With DFT (r2SCAN), we obtain for PtAu2AgIn2 in R3m a volume of 21.2 Å³ per atom.

Calculations on AuCd₂InS₄ in No. 121 with hybrid DFT (HSE06) yield a volume of 24.9 Å³ per atom.

Calculations on C₈H₇BrO₂Ru in No. 2 (pressurized to 4 GPa) with vdW-DF2 yield a volume of 10.4 Å³ per atom. In the lab, C8H7BrO2Ru (P-1) at ambient pressure shows a volume of 12.71 Å³/atom (298 K, diffraction).

Calculations on Ta₂W₃ in No. 166 (uniaxial [0001] strain of -3%) with DFT (r2SCAN) yield a volume of 16.5 Å³ per atom.

Calculations on bromine azide in No. 36 (pressurized to 4 GPa) with r2SCAN+D3(BJ) yield a volume of 14.7 Å³ per atom.

Calculations on Co₃Pd₅ in No. 25 with SevenNet-0 (machine-learned potential) yield a volume of 14.1 Å³ per atom.

With DFT-PBEsol, we obtain for ordered Hg₀.₂₅Zn₀.₇₅S₀.₈₇₅Se₀.₁₂₅ in No. 156 a volume of 21.1 Å³ per atom.

Calculations on CsMg₄SbAs₂ in No. 123 (-1% equibiaxial strain in (100)) with DFT (r2SCAN) yield a volume of 28.4 Å³ per atom.